WCuSi in Pbcm was studied in r²SCAN, where its volume per atom equals 13 Å^3/atom. Na2Co2WO6 in R3m was studied in r2SCAN+U, where its volume per atom equals 13 Å^3/atom. Ba2CuCoN2 in P2/c was studied in r²SCAN, where its volume per atom equals 21 Å^3/atom. TlMg2OsO6 in P-1 was studied in HSE, where its volume per atom equals 12 Å^3/atom. Within SCAN, CaMnO3 in Pnma is found to have a volume per atom of 10 Å^3/atom. Within r2SCAN+rVV10, MgZr2O5 in P2_1/c is found to have a volume per atom of 11 Å^3/atom. MnAuNbS4 in P3m1 was studied in HSE06+D3, where its volume per atom equals 18 Å^3/atom. Within r²SCAN, AlTi2N3 in P3m1 is found to have a volume per atom of 10 Å^3/atom. Cu3(AsO4)2 in P-1 was studied in r2SCAN+U, where its volume per atom equals 12 Å^3/atom. As measured, Cu3(AsO4)2 (P21/c) has a volume of 11.37 Å³/atom (diffraction). InTe2 in Cmce was studied in r2SCAN+rVV10, where its volume per atom equals 36 Å^3/atom. Within r²SCAN, FeGa2Ge in P4_2nm is found to have a volume per atom of 16 Å^3/atom. Ag2ScRuO5 in P1 was studied in r²SCAN, where its volume per atom equals 13 Å^3/atom. PtAu2O5 in Imma was studied in r²SCAN, where its volume per atom equals 15 Å^3/atom. Within r²SCAN, BaB2 in P6_3/mmc is found to have a volume per atom of 23 Å^3/atom. BaMn3Se4 in P-43m was studied in r²SCAN, where its volume per atom equals 30 Å^3/atom. Sr2Sc2Se5 in Cmc21 was studied in r²SCAN, where its volume per atom equals 27 Å^3/atom.